[PBEsol] vacancy-ordered double perovskite K2PtBr6: mean atomic volume = 30 Å^3/atom [experiment: volume 30.80 Å³/atom (diffraction)]
[PW91] Sr2NbTiO6 [P4/mmm]: density of states within about 0.2 eV of the Fermi energy = 0.200 states/eV per atom
[PBE] NdCuO2 [R-3m]: D_calc = 5.786 g/cm3, mean nearest-neighbor separation = 1.963 angstrom, a-axis length = 3.737 angstrom, c-axis length = 17.07 angstrom, average nearest-neighbor distance at the 6-coordinate Nd site = 2.388 angstrom [experiment: a = 3.712, c = 17.085 Å (powder XRD)]
[GFN1-xTB (tight binding)] SiC3 [P-6m2]: mean atomic volume = 12 Å^3/atom
[PET-OMat-S (machine-learned potential)] Fe3CoPt3Ni5 [Pmmm] (remark: without LO-TO splitting): highest phonon wavenumber at q = 0 (without LO–TO splitting) = 272 cm⁻¹
[SevenNet-l3i5 (machine-learned potential)] CeAu4Si2 [Cmmm], +3% biaxial strain in the (100) plane: E(ε) − E(0) = 9.842 meV/atom, average in-plane stress (tensile positive) = 2.693 GPa
[Stillinger-Weber (force field)] zinc-blende ZnS [F-43m], +3% biaxial strain parallel to (001): E(ε) − E(0) = 9.233 meV/atom, average in-plane stress (tensile positive) = 2.627 GPa
[PBE] BN, two-dimensional (2D) nanosheet: IP = 5.8 eV